compound  symmetry  functional  volume [Å³ per atom]  measured
hexagonal CaMg2  #194  LDA  26.4  volume = 28.62 Å³/atom (diffraction)